First-principles data

Crystal	Symmetry	System	measured	Method	Remark	Volume [Å³ per atom]
Fe4CoAl2	R-3m	-	-	DFT (PBEsol)	-	11.2
TiWAlC	P-6m2	+1% uniaxial strain along [1-100]	-	PET-MAD-S 1.6 (machine-learned potential)	-	13.5
In4NAs3	P3m1	+1% uniaxial strain along [0001]	-	GFN1-xTB (tight binding)	-	24.8
Co2PtNiSi2	P-4m2	-	-	r2SCAN meta-GGA	-	12.8
Ge3Sn8C	P3m1	-3% biaxial strain in the (0001) plane	-	PET-OMat-S (machine-learned potential)	-	28.7
Mg2CuInS4	I-42m	-	-	optB88-vdW	-	22.7
IrCu15	P-6m2	-	-	r2SCAN meta-GGA	-	11.7
In3HfRh8	P3m1	-	-	DFT (PBEsol)	-	16.0
Hf2Pt3Cu3	Pmmm	at 3 GPa	-	PET-OMAD-S (machine-learned potential)	-	14.7
tetragonal silicon disulfide	-	at 6 GPa	SiS2 (I-42d) at ambient pressure: volume = 21.34 Å³/atom (diffraction)	HSE06 hybrid DFT	-	19.2
PdPtCu2O4	P2/m	-3% uniaxial strain along [001]	-	r2SCAN meta-GGA	-	11.1
TiRh4Zn2Ge	P4/mmm	+1% biaxial strain in the (001) plane	-	PET-MAD-S 1.6 (machine-learned potential)	-	13.8
Fe2ZnSi	P4/mmm	+1.5% uniaxial strain along [001]	-	PET-OMat-S (machine-learned potential)	-	11.5
ordered GaP0.5Sb0.5	P3m1	-	-	PET-MAD-S 1.6 (machine-learned potential)	-	24.4
lanthanum diselenide	Pma2	-	-	PET-OMAD-S (machine-learned potential)	-	25.8
SiSe2	Ibam	at 2 GPa	SiSe2 (Ibam) at ambient pressure: volume = 28.25 Å³/atom (diffraction)	rev-vdW-DF2	doubtful: it relaxed to a cell whose proportions differ from the given one's by over 8%	24.8
CdHgZn2S4	I-42m	-	-	MACE-MPA-0 (machine-learned potential)	-	23.2
Ba3La6CoCu2	P-31m	P-31m order with 67% unlike pairs	-	r2SCAN+rVV10	-	37.8
Ca2ZnAsSb	Cmc21	-	-	HSE06 hybrid DFT	-	25.8
Mn5Ru	Amm2	-	-	PET-OMat-S (machine-learned potential)	-	11.2
InGa3N2As2	Cmm2	-	-	OFR2	-	17.5
TaNb2MoS8	Pmm2	at 1 GPa	-	GFN1-xTB (tight binding)	doubtful: this method may have relaxed the cell to another structure than the given one	16.5
Sc4InSeS2	P2/m	-	-	HSE12s	-	19.9
Ca2Co2Cu	Immm	-	-	SevenNet-l3i5 (machine-learned potential)	doubtful: it relaxed to a cell whose proportions differ from the given one's by over 8%	19.0